compound, space group, case, functional, remark, result, measured
orthorhombic Rb2CuAuI4Br2, "Fmmm, #69", -, PET-OMat-S (machine-learned potential), -, largest normal-mode wavenumber at the simulation cell's Brillouin-zone center 253.6 1/cm, -
tetragonal Ag2Cu3, "I4/mmm, #139", -, MS0, -, D(E) averaged from about 0.2 eV below to about 0.2 eV above E_F 0.293 states/eV per atom, -
orthorhombic Cd2ZnS3, "Pmn21, #31", "(010) surface, 12.1 Å film", HSE03, -, calculated E_g^dir 2.476 eV, -
α-Zn3P2, P42/nmc, -, RS-DDH+SOC, -, calculated maximum gap around the Fermi energy 0.929 eV; calculated energy of the lowest unoccupied state relative to the highest occupied state 0.929 eV, "band gap = 1.5 eV (tetragonal, direct)"
tetragonal CoPd8, "I4/mmm, #139", -, PET-OMat-S (machine-learned potential), -, ΔE_f 0.00 eV/atom, -
monoclinic strontium dialuminate, "C2/c, #15", "substitutional Te impurity at the Al site (site 1 of 2), 1 in 8", HSE06, -, "cell parameter a 13.46 Å; lattice constant b 9.273 Å; unit-cell edge length c 5.597 Å; doped-site bond distance d_avg, averaged over the 4 nearest neighbours 2.175 Å; relative change in mean atomic volume 4.689 %", -
ScI3, -, "Lu substituting for Sc in a sheet, 1 in 8", N12-SX, -, ionization potential 6.76 eV, -
orthorhombic TaWS4, "Pmma, #51", -, HSE06+D3(BJ), -, D(E) averaged from about 0.4 eV below to about 0.4 eV above E_F 0.295 states/eV per atom; Voigt–Reuss–Hill shear modulus 48.78 GPa; Hill Young's modulus E_H 120.1 GPa; largest normal-mode wavenumber at the simulation cell's Brillouin-zone center 430.9 1/cm; VRH Poisson's ratio 0.231, -
cubic AuCu, "Pm-3m, #221", "substitutional Zr impurity at the Au site, 1 in 16", BEEF-vdW, -, D(E) averaged from about 0.4 eV below to about 0.4 eV above E_F 0.323 states/eV per atom, -
cubic lithium magnesium nitride, "F-43m, #216", "(110) surface, 8.8 Å film", PBEsol, -, electron affinity (EA) 2.84 eV, -
tetragonal Na3AuO2, "P42/mnm, #136", "(100) surface, 14.5 Å film", SOGGA, -, calculated E_g^dir 1.561 eV, -
Pt4CuGa, C2/m, "(110) surface, 10.8 Å film", PBEsol, -, vacuum work function 4.98 eV, -
Sr3Pd4Bi2Sb2, P-3m1, "neutral Pd vacancy (8-fold site), 44-atom cell, from the pure elements", HSE06, doubtful: it includes the strain energy of another functional's geometry, defect formation energy 1.05 eV, -
MoCoGa, F-43m, "Ir substituting for Co, 1 in 8", HSE06, "doubtful: the k-points may have missed a band edge, or a crossing of bands", calculated maximum gap around the Fermi energy 0.268 eV; calculated energy of the lowest unoccupied state relative to the highest occupied state 0.268 eV, -
monoclinic VIn7Se8, "Pm, #6", middle pair, r2SCAN+D3(BJ), -, net spin magnetic moment per cell 4 μB; maximum atom-resolved spin moment 2.026 μB; pair interaction energy E_int (negative values indicate attraction) 0.069 eV, -
monoclinic calcium tungsten oxide, "P2/c, #13", -, HSE06, -, cell parameter a 5.162 Å; lattice constant b 5.856 Å; unit-cell edge length c 5.143 Å; mass per unit volume 6.158 g cm⁻³; mean nearest-neighbour distance 1.902 Å; β (conventional cell) 92.89 °, "CaWO4 (scheelite, I41/a): density = 6.1 g/cm³ (synthetic)"
tetragonal MgZr3N4, "I4/mmm, #139", "(100) surface, 11.3 Å film", vdW-DF-cx, -, vacuum work function 2.14 eV, -
triclinic B24AuSi7, "P1, #1", middle pair, r2SCAN+D3(BJ), doubtful: the cell isn't fully relaxed, pair interaction energy E_int (negative values indicate attraction) -1.084 eV, -
MgCd3SSe3, Cm, "(010) surface, 6.4 Å film", PBEsol, -, ionization potential 5.95 eV, -
hexagonal Au5Cu, "P-62m, #189", "(10-10) surface, 12.7 Å film", r2SCAN, doubtful, vacuum work function 4.94 eV, -
tetragonal Pt5Pd2Zn, "I4/mmm, #139", "substitutional Au impurity at the Pt site (next to 8 Pt and 4 Zn), 1 in 25", r2SCAN, -, substitutional energy 0.60 eV, -
trigonal W3VS7Te, "P3m1, #156", "substitutional Sb impurity at the W site (site 1 of 3), 1 in 12", rVV10, -, D(E) averaged from about 0.4 eV below to about 0.4 eV above E_F 0.267 states/eV per atom; spin polarisation near the Fermi level -14.17 %; net spin magnetic moment per cell 3.186 μB; maximum atom-resolved spin moment 0.678 μB, -
monoclinic Ti4AlSb, "C2/m, #12", "(110) surface, 13.6 Å film", r2SCAN, -, surface formation energy 2.07 J/m2, -
hexagonal V4NiGaC2, "P-6m2, #187", "substitutional Al impurity at the Ga site, 1 in 4", PBEsol, -, D(E) averaged from about 0.4 eV below to about 0.4 eV above E_F 0.621 states/eV per atom, -
monoclinic germanium ditelluride, "C2/c, #15", "(001) surface, 20.1 Å film", MS-B86bl, doubtful: it includes the strain energy of another functional's geometry, surface formation energy 0.31 J/m2, -
Ba2IrPdIn4, Amm2, -, r2SCAN, -, ΔE_f -0.59 eV/atom, -
trigonal HfPtPd2Te8, "P3m1, #156", "neutral Pd on the Te site (site 2 of 8), 36-atom cell", r2SCAN, doubtful: the result may have an error that comes from the set-up or the analysis, average outward breathing displacement of the defect's nearest neighbours -0.087 Å, -
hexagonal yttrium indium oxide, "P63cm, #185", -, DSH, -, calculated maximum gap around the Fermi energy 4.698 eV; calculated energy of the lowest unoccupied state relative to the highest occupied state 4.698 eV, "band gap = 3.8 eV (powder, diffuse reflectance edge)"
cubic Pd3PtIn4, "Im-3m, #229", -, PBEsol, -, D(E) averaged from about 0.4 eV below to about 0.4 eV above E_F 0.345 states/eV per atom; largest normal-mode wavenumber at the simulation cell's Brillouin-zone center 174.4 1/cm; excess enthalpy over a mechanical mixture of Pm-3m PdIn and Pm-3m PtIn -4.185 meV atom⁻¹, -
hexagonal La3AuAl3Si2, "P-62m, #189", -, PBEsol, -, V/N 22.0 Å³ per atom, -
hexagonal VGaO3, "P63/mmc, #194", "substitutional Ti impurity at the Ga site, 1 in 8", r2SCAN, doubtful, calculated maximum gap around the Fermi energy 0.346 eV; calculated energy of the lowest unoccupied state relative to the highest occupied state 0.000 eV, -
In4SbTe3, I4/mmm, "(100) surface, 6.1 Å film", PBEsol, -, surface formation energy 0.20 J/m2, -